Simulation summary

compound; symmetry; system; method; remark; result; lab value
Be3HgS4; P3m1; -; SevenNet-0 (machine-learned potential); -; E_f -0.70 eV per atom; -
CdPdSm; P-62m; -; r2SCAN meta-GGA; -; total magnetic moment per atom 1.98 μ_B/atom; -
omeiite (OsAs2); Pnnm; +1% biaxial strain in the (010) plane; HSE06@PBE; -; computed Eg^dir 1.508 eV; -
ordered Cd0.5Zn0.5Te; P3m1; at 3 GPa; DFT (PBE); -; volume 31.0 Å^3/atom; -
cubic BaZrO3; Pm-3m; -; GW (G₀W₀@LDA); -; computed Eg^dir 5.052 eV; smallest direct gap 4.86 eV (cubic perovskite, UV-visible transmittance)
Bi4CaCd4Sr; P2/m; +1.5% biaxial strain in the (001) plane; DFT (PBEsol); doubtful: the average over energy may be far from the value at the Fermi level itself, and can even change the other way; near-Fermi-level density of states (DOS, window half-width ≈ 0.2 eV) 0.044 states/eV per atom; -
Ge3N4; P31c; +2.4% uniaxial strain along [0001]; SevenNet-0 (machine-learned potential); -; volume 12.9 Å^3/atom; -
ordered Hf0.75Zr0.25O2; P1; -; SevenNet-0 (machine-learned potential); -; lowest Γ-point phonon frequency excluding acoustic modes (imaginary reported as negative) 112.0 cm-1; -